{"formula": "AlI", "sg": "P6_3/mmc", "xc": "DFT-PBEsol", "density of states within about 0.2 eV of the Fermi level [states/eV per atom]": 0.163, "mean Fermi velocity [10⁵ m/s]": 5.586, "shear modulus (Hill average) [GPa]": 7.73, "Young's modulus (Hill average) [GPa]": 19.02, "elastic constant C11 [GPa]": 13.07, "elastic constant C12 [GPa]": 4.49}
{"formula": "elpasolite F6K2NaSc", "sg": "Fm-3m", "xc": "DFT-PBEsol", "shear modulus (Hill average) [GPa]": 25.03, "Young's modulus (Hill average) [GPa]": 63.13, "elastic constant C11 [GPa]": 92.43, "elastic constant C12 [GPa]": 19.84, "elastic constant C44 [GPa]": 19.44}
{"formula": "B3N2As", "sg": "I-4m2", "case": "+1.6% biaxial strain in the (001) plane", "xc": "GFN1-xTB (tight binding)", "volume [Å³/atom]": 8.4}
{"formula": "cubic Li3Sb", "case": "uniaxial ε_[110] = +1.6%, ε_⊥ = 0", "xc": "PET-OMat-S+D3(BJ) (machine-learned potential)", "energy relative to the unstrained cell [meV/atom]": 1.232, "uniaxial stress, positive in tension [GPa]": 1.487}
{"formula": "CdSr", "sg": "Pm-3m", "case": "applied [001]–[110] shear of +3.38%", "xc": "RPBE", "density of states within about 0.2 eV of the Fermi level [states/eV per atom]": 0.671, "mean Fermi velocity [10⁵ m/s]": 5.995, "energy relative to the unstrained cell [meV/atom]": 2.330, "shear stress [GPa]": 0.703}
{"formula": "wurtzite AlN", "sg": "P63mc", "case": "+3% uniaxial strain along [1-100]", "xc": "DFT (LDA)", "hole mass (harmonic mean over directions) [m_e]": 0.666}
{"formula": "C2Mg", "sg": "I4/mmm", "xc": "HSE06@PBE", "calculated band gap [eV]": 2.80}
{"formula": "wurtzite CdTe", "sg": "P6_3mc", "xc": "DFT-PBEsol", "bulk modulus [GPa]": 42, "measured": "CdTe (F-43m): bulk modulus 42.4 GPa"}